crystal & symmetry & system & experiment & method & remark & result \\
\hline
orthorhombic YGe3 (yttrium germanide) & Cmcm, #63 & - & - & optB88-vdW & - & average DOS within approximately ±0.2 eV of the Fermi level 0.323 states/eV per atom \\
tetragonal Ti-Au compound TiAu4 & I4/m, #87 & -1.5% strain applied along the [110] axis & - & DFT-PBEsol & - & calculated bandgap energy 0.00 eV \\
monoclinic CoAsS3 & C2/m, #12 & - & - & LAK & - & average DOS within approximately ±0.2 eV of the Fermi level 0.125 states/eV per atom \\
monoclinic C14H10Br2 & P2_1/c, #14 & - & - & HSE06+D3 & - & electron band mass 2.50 mₑ \\
triclinic As2S3 & P-1, #2 & - & volume 24.42 Å³/atom (diffraction) & r²SCAN+D3(BJ) & - & volume 24.6 Å3/atom \\
TiP & Fm-3m & - & - & MACE-MPA-0 (machine-learned potential) & - & bulk modulus B0 114 GPa \\
tetragonal Mg4ScSe5 (magnesium scandium selenide) & I4/mmm, #139 & - & - & BLYP & doubtful: it includes the strain energy of another functional's geometry & enthalpy of formation -1.40 eV/atom \\
tetragonal ordered MgSn0.5Si0.5N2 & I-4, #82 & biaxial ε∥ = -4.5%, (001) plane & - & GW (G₀W₀@r²SCAN) & - & calculated bandgap energy 3.89 eV \\
cubic Ba3SiO & Pm-3m, #221 & - & - & LC-ωPBE & - & calculated minimum direct energy gap 3.616 eV \\
orthorhombic YSeCl & Pmmn, #59 & - & - & MS2 & doubtful & hole conductivity effective mass (directional harmonic mean) 0.731 mₑ \\
monoclinic Ba-Au-Mg-Tl compound Ba2Au6MgTl5 & Pm, #6 & - & - & DFT-PBEsol & - & volume 24.8 Å3/atom \\
Sc4C3 & I-43d & -2.4% biaxial strain in the (110) plane & - & SevenNet-l3i5 (machine-learned potential) & - & total energy per atom referenced to zero strain 12.62 meV per atom; average in-plane stress (tensile positive) -6.256 GPa \\
tetragonal ordered ScW0.5Mo0.5 & P4mm, #99 & - & - & MACE-MPA-0 (machine-learned potential) & - & enthalpy of formation 0.04 eV/atom \\
MnFeCo4Ga2 & R3m & +1.2% biaxial strain in the (11-20) plane & - & DFT-PBEsol & - & lattice parameter a 4.011 Å; cell parameter along the c axis 39.65 Å; density ρ 8.857 g/cm^3; mean NN distance 2.426 Å; minimum first-shell distance around Ga 2.417 Å; longest Ga–X distance (X = first-shell neighbor) 2.918 Å \\
MgCdZnSe2S & P1 & P1 order with 50% unlike pairs & - & DFT-r2SCAN & - & enthalpy of formation -1.04 eV/atom \\
Ga4AlP2As3 & Imm2 & - & - & AK13 & - & hole conductivity effective mass (directional harmonic mean) 0.281 mₑ \\
monoclinic CuAgCdSiSe2Te2 & C2, #5 & - & - & HLE17 & - & calculated bandgap energy 0.75 eV \\
α-Mg2C3 & - & biaxial ε∥ = -1%, (001) plane & - & LMBJ & - & calculated minimum direct energy gap 3.419 eV \\
monoclinic Li2ZnSiSe2Te2 & C2, #5 & - & - & PET-OMAD-S+D3(BJ) (machine-learned potential) & - & volume 23.6 Å3/atom \\
monoclinic ordered GeSe0.25Te0.75 & Cm, #8 & - & - & B1WC & - & calculated minimum direct energy gap 0.882 eV \\
Mn2Co3Si & P63/mmc & - & - & WC & doubtful: it includes the strain energy of another functional's geometry & enthalpy of formation -0.13 eV/atom \\
monoclinic Hf2MoSe6 (hafnium molybdenum selenide) & C2/m, #12 & - & - & DFT-HSE06 & doubtful: it includes the strain energy of another functional's geometry & enthalpy of formation -1.13 eV/atom \\
trigonal VMoSiC3 & P3m1, #156 & - & - & SCAN & - & average DOS within approximately ±0.4 eV of the Fermi level 0.510 states/eV per atom; spin polarization P close to the Fermi level 19.37 %; largest local spin magnetic moment μ_spin 0.640 μ_B \\
rhombohedral Cr3MnSe8 (chromium manganese selenide) & R-3m, #166 & biaxial ε∥ = -1.5%, (0001) plane & - & PBEsol+DMFT & - & maximum long-time d-shell magnetic moment in the paramagnetic phase 3.012 μ_B; largest instantaneous d-shell moment m_inst 3.276 μ_B \\